First-principles data

When ordered Hf$_{0.5}$Ti$_{0.5}$O$_{2}$ [I$\bar{4}$m2] ((001) in-plane biaxial strain of +2.4%, no out-of-plane cell relaxation) is calculated with MACE-MPA-0 (machine-learned potential), the lowest optical phonon at the zone centre (negative if imaginary) is -229.7 cm⁻¹.
When caesium silver bismuth chloride double perovskite [Fm$\bar{3}$m] (under biaxial strain of -2.4% in the (111) plane) is calculated with DFT (r2SCAN), the volume is 30.9 Å³/atom. Experimentally, unstrained Cs2AgBiCl6 (Fm-3m) has a volume of 31.43 Å³/atom (293 K, diffraction).
When Li$_{2}$MnFeO$_{4}$ [P2] ((001) in-plane biaxial strain of -1.5%, no out-of-plane cell relaxation) is calculated with PET-OMat-S (machine-learned potential), the energy relative to the unstrained cell is 3.808 meV/atom and the mean in-plane stress, positive in tension is -4.458 GPa.
We ran PET-OMAD-S (machine-learned potential) on ordered Ge$_{0.1}$Si$_{0.9}$ [R3m] (remark: without LO-TO splitting) and found that its top optical phonon is 500 cm-1.
When YCrO$_{3}$ (yttrium orthochromite) [R$\bar{3}$c] is calculated with DFT-LDA (remark: not the ground state; doubtful), the largest spin moment on one atom is 2.653 μB. When YCrO3 (Pnma) is measured, the ordered moment is 2.45 μB (for Cr, at 12 K, by neutron diffraction, on a powder).
We ran WC on AuCu3-type ScIn$_{3}$ and found that its volume is 22.2 Å³/atom. Experiment gives ScIn3 (Pm-3m) a volume of 22.18 Å³/atom (diffraction).
When MnTiO4 [Cmmm] (+2.4% biaxial strain in the (100) plane) is calculated with DFT-LDA, the computed band gap is 0.21 eV.
We ran DFT (PBE) on AuInSe$_{2}$ [P3m1] and found that its density of states within about 0.2 eV of the Fermi level is 0.188 states/eV per atom and its mean Fermi velocity is 3.203 10⁵ m/s.
We ran DFT-LDA on ordered Ta$_{0.5}$Nb$_{0.5}$P [Imm2] and found that its bulk modulus is 218 GPa.
We ran DFT (PBEsol) on Ta$_{2}$N$_{3}$ [P$\bar{3}$m1] (using the V$_{2}$N$_{3}$ cell parameters) and found that its mean distance to the nearest neighbour is 1.728 Å and its mean distance from the Ta site to its 6 nearest neighbours is 2.018 Å.
When Ag$_{3}$Cu$_{3}$Sn$_{2}$ [Pm] (+2% [100] uniaxial strain) is calculated with DFT (PBE), the volume is 17.2 Å³/atom.
We ran DFT (PBEsol) on a sheet of Ge$_{2}$WCrTe$_{6}$ (under an in-plane biaxial strain of +1.2%) (remark: doubtful) and found that its density of states within about 0.2 eV of the Fermi level is 0.467 states/eV per atom, its spin polarisation near the Fermi level is 45.83 % and its energy relative to the unstrained cell is -13.69 meV/atom.
We ran DFT (r2SCAN) on hexagonal close-packed lutecium and found that its volume is 29.1 Å³/atom. In experiments on it, the volume is 29.50 Å³/atom (diffraction).
When TaNb$_{2}$VO$_{10}$ [P$\bar{4}$] (under biaxial strain of -2.4% in the (001) plane) is calculated with DFT (PBEsol), the volume is 13.1 Å³/atom.
When ZrFeH$_{2}$ [Cmmm] is calculated with TPSS, the density of states within about 0.2 eV of the Fermi level is 0.587 states/eV per atom, the spin polarisation near the Fermi level is -12.02 % and the largest spin moment on one atom is 1.067 μB.
When B2 NiAl [Pm-3m] (at 2.5 GPa) is calculated with SCAN, the density of states within about 0.2 eV of the Fermi level is 0.394 states/eV per atom and the mean Fermi velocity is 7.594 10⁵ m/s.
When Mg$_{2}$Cu$_{2}$SiGeO$_{8}$ [Imm2] is calculated with DFT (PBE), the net moment is 0.14 μB/atom.
When Cd6S3Se2Te [Cm] is calculated with DFT (PBEsol), the lattice constant a is 22.16 Å, the lattice constant b is 4.266 Å, the lattice constant c is 6.949 Å, the density is 5.342 g/cm³, the mean distance to the nearest neighbour is 2.576 Å and the β of the conventional cell is 90.10 °.
When Hg$_{6}$Se$_{3}$TeS$_{2}$ [P2] is calculated with HSE06@PBE, the computed smallest direct gap is 1.187 eV.
We ran DFT (PBEsol) on B$_{2}$NP [R3m] and found that its volume is 8.7 Å³/atom.
We ran DFT (PBE) on thortveitite-type YDS (under biaxial strain of +3% in the (001) plane) and found that its mean electron mass is 0.55 m_e.
We ran DFT (PBE) on MnFeAs$_{2}$O$_{6}$ [Cm] (under biaxial strain of +0.5% in the (001) plane) and found that its density of states within about 0.2 eV of the Fermi level is 0.313 states/eV per atom, its spin polarisation near the Fermi level is -53.09 %, its largest spin moment on one atom is 3.856 μB, its energy relative to the unstrained cell is 0.154 meV/atom and its mean in-plane stress, positive in tension is 0.326 GPa.
When Ga$_{2}$AlN$_{3}$ [Imm2] (+1% [010] uniaxial strain) is calculated with DFT (r2SCAN), the lattice constant a is 3.154 Å, the lattice constant b is 9.547 Å, the lattice constant c is 4.425 Å, the density is 5.196 g/cm³, the mean distance to the nearest neighbour is 1.910 Å and the shortest distance from Al to its first shell of neighbours is 1.890 Å.
We ran DFT (PBEsol) on hexagonal La2O3 [P-3m1] (+1% uniaxial strain along [11-20]) and found that its lowest optical phonon at the zone centre (negative if imaginary) is 103.7 cm⁻¹.